Computed values

PBEsol gives C3TiVW (P3m1) (+1% biaxial strain in (10-10), no Poisson relaxation) a density of states within about 0.2 eV of the Fermi level of 0.480 states/eV per atom, an energy relative to the unstrained cell of 4.644 meV/atom and a mean in-plane stress, positive in tension of 7.513 GPa.
r2SCAN gives AsLa4PSb2 (P2/m) (+1% [001] uniaxial strain) a lattice constant a of 7.726 Å, a lattice constant b of 4.465 Å, a lattice constant c of 7.887 Å, a density of 5.855 g/cm³, a mean distance to the nearest neighbour of 3.135 Å and a shortest distance from As to its first shell of neighbours of 3.113 Å.
MACE-MPA-0 (machine-learned potential) gives Zr4SSe7 (P3m1) (remark: doubtful: it includes the strain energy of another functional's geometry) a formation energy of -1.35 eV/atom.
GFN1-xTB (tight binding) gives C4TiV3 (Pmm2) (remark: without LO-TO splitting) a highest zone-center phonon of 609 cm-1.
r2SCAN+rVV10 gives NbTe4W (Cm) a volume of 26.1 Å³/atom.
r2SCAN predicts that MgHg2Zn2Te5 (I-4m2) (remark: without LO-TO splitting) has a highest zone-center phonon of 281 cm-1.
SCAN gives Co2Al2Ge (P-3m1) a density of states within about 0.2 eV of the Fermi level of 0.598 states/eV per atom.
HSE06 gives AuCu4Sc (F-43m) (at the lattice parameters of ScNi4Au) a density of states within about 0.2 eV of the Fermi level of 0.399 states/eV per atom.
SevenNet-0 (machine-learned potential) gives BiInO6SbSc (R3) (at 2 GPa) a volume of 14.3 Å³/atom.
HSE06 gives zircon lutetium orthovanadate ((001) in-plane biaxial strain of +2.4%) a lowest optical phonon at the zone centre (negative if imaginary) of 99.43 cm⁻¹.
PBEsol predicts that CuBC4N4 (P-43m) (-2.4% biaxial strain in the (001) plane) has a theoretical band gap of 3.29 eV.
BLYP gives AuCsH3 (I4/mmm) (remark: doubtful) an electron effective mass of 0.49 m_e.
r2SCAN predicts that Cu3IrMg2 (R-3m) has a resistivity times mean free path, ρλ (along c) of 13.91 10⁻¹⁶ Ω m².
HISS+SOC predicts that tetragonal lanthanum niobate (uniaxially strained by +3% along [001], zero transverse strain) has a theoretical band gap of 6.57 eV. When unstrained LaNbO4 (monoclinic fergusonite, C2/c) is measured, the band gap is 4.35 eV (powder, UV-vis diffuse reflectance).
HSE06 predicts that Ge9Si (I-4m2) (-1.6% [110] uniaxial strain) has a volume of 22.5 Å³/atom.
HSE06 predicts that C3Si5 (I-42m) has a density of 2.966 g/cm³, a mean distance to the nearest neighbour of 1.959 Å, a lattice constant a of 4.639 Å, a lattice constant c of 9.181 Å and a mean distance from C to its 4 nearest neighbours of 1.941 Å.
PBEsol0+SOC predicts that As2Ga5P2Sb (R3m) has a theoretical band gap of 1.00 eV.
LDA predicts that As4PdSr3 (Immm) has a formation energy of -0.98 eV/atom.
r2SCAN gives AgCdCuSiTe4 (I-4) (+2% biaxial strain in (110), no Poisson relaxation) a lowest optical phonon at the zone centre (negative if imaginary) of 37.69 cm⁻¹.
TM gives Ge2Mn3Sn (P6/mmm) a formation energy of -0.21 eV/atom.
PET-OMat-S (machine-learned potential) predicts that Mn3Fe2RuNi3Ga3 (Imm2) has a bulk modulus of 184 GPa.
GFN1-xTB (tight binding) predicts that 3R-tungsten disulphide (R3m) (remark: doubtful: it relaxed to a cell whose proportions differ from the given one's by over 8%) has a volume of 16.9 Å³/atom. In experiments on WS2 (R3m), the volume is 17.74 Å³/atom (diffraction).
MACE-MPA-0 (machine-learned potential) predicts that Mg2Cu3Si (R-3m) has a bulk modulus of 96 GPa.
PBEsol predicts that CaCu2GaSi (I4mm) has a density of states within about 0.2 eV of the Fermi level of 0.402 states/eV per atom, a shear modulus (Hill average) of 37.25 GPa, a Young's modulus (Hill average) of 98.10 GPa, an elastic constant C11 of 159.3 GPa, an elastic constant C12 of 30.10 GPa and an elastic constant C13 of 71.23 GPa.